Computed values

GaAsO4 (space group C2221) by MACE-MPA-0 (machine-learned potential) → volume 17.0 Å³ per atom [expt.: GaAsO4 (P3121): volume 13.63 Å³/atom (293 K, diffraction)]
Zr2SSeTe2 (space group P3m1), under uniaxial strain of +1% in the [11-20] direction by vdW-DF3-opt2 → volume 27.0 Å³ per atom
Mg2ZrIn (space group P4/mmm) by DFT-LDA → volume 20.2 Å³ per atom
Zr5Ru (space group Cmmm) by SG4 → volume 20.5 Å³ per atom
Al2B5N6P (space group R3m), +3% biaxial strain parallel to (0001) by DFT (PBEsol) → volume 8.4 Å³ per atom
Ga3AlSb4 (space group Amm2) by DFT (PBEsol) → volume 28.7 Å³ per atom
NiAlGe (space group F-43m), under uniaxial strain of +2.4% in the [110] direction by DFT-LDA → volume 14.3 Å³ per atom
Cs2NaAlF6 (space group Fm-3m) by r2SCAN meta-GGA → volume 15.9 Å³ per atom [expt.: Cs2NaAlF6 (R-3m): volume 16.42 Å³/atom (diffraction)]
BaMn2Bi2 (space group I4/mmm), at a pressure of 1 GPa by BEEF-vdW → volume 29.5 Å³ per atom
B2 ZrRu by PET-OMAD-S (machine-learned potential) → volume 16.8 Å³ per atom [expt.: volume 17.21 Å³/atom (diffraction)]
K2MgGeTe4 (space group I-42m) by r2SCAN meta-GGA → volume 33.6 Å³ per atom
HfZrSiP (space group R3m) by MS-B86bl → volume 19.0 Å³ per atom
HfTa2W3 (space group Amm2) by PET-MAD-S 1.6 (machine-learned potential) → volume 17.3 Å³ per atom
MgNiCuZn (space group F-43m), at a pressure of 10 GPa by DFT (PBEsol) → volume 12.0 Å³ per atom
YNiRh (space group P-6m2) by DFT-LDA → volume 17.2 Å³ per atom
Sr2BN2Br (space group R-3m) by PET-OMat-S (machine-learned potential) → volume 22.2 Å³ per atom
CsLiGeF6 (space group P312), -3% biaxial strain parallel to (0001) by optB88-vdW → volume 16.1 Å³ per atom
HfPtNiZn (space group F-43m), -1% biaxial strain parallel to (111) by HSE06 hybrid DFT → volume 15.1 Å³ per atom
YGaO3 (space group Pcca) by MACE-MPA-0+D3(BJ) (machine-learned potential) → volume 12.8 Å³ per atom
WZrS2Se2 (space group P3m1) by r2SCAN+D3(BJ) → volume 21.4 Å³ per atom
CdHg2Zn3Te6 (space group Pmm2) by Stillinger-Weber (force field) → volume 31.0 Å³ per atom
zinc oxide (ZnO), -1% biaxial strain parallel to (10-10) by DFT-LDA → volume 11.4 Å³ per atom [expt.: unstrained ZnO (P63mc): volume 11.90 Å³/atom (293 K, diffraction)]
B2 rhodium aluminide (space group Pm-3m), +2% biaxial strain parallel to (111) by optPBE-vdW → volume 14.0 Å³ per atom
TaZrTi2N4 (space group Pmm2) by SevenNet-l3i5 (machine-learned potential) → volume 10.5 Å³ per atom
ZnHgSTe (space group Pmm2) by Stillinger-Weber (force field) → volume 26.1 Å³ per atom
Sc2AlF9 (space group P-3m1) by PET-MAD-S 1.6 (machine-learned potential) → volume 14.7 Å³ per atom
ScCuS2 (space group P-421m) by MACE-MPA-0 (machine-learned potential) → volume 17.8 Å³ per atom [expt.: ScCuS2 (P3m1): volume 18.40 Å³/atom (diffraction)]
ScAlTa2O8 (space group Cmmm) by DFT (PBEsol) → volume 11.0 Å³ per atom
Sr2Ir2AlSi (space group P4mm) by r2SCAN meta-GGA → volume 23.7 Å³ per atom
Sc3Te2Se (space group P-3m1), -3% uniaxial strain along [0001] by MACE-MPA-0 (machine-learned potential) → volume 23.7 Å³ per atom
LiAlTe2 (space group P3m1) by DFT (PBEsol) → volume 26.0 Å³ per atom
Mg2GaGe (space group Amm2) by DFT (PBEsol) → volume 19.6 Å³ per atom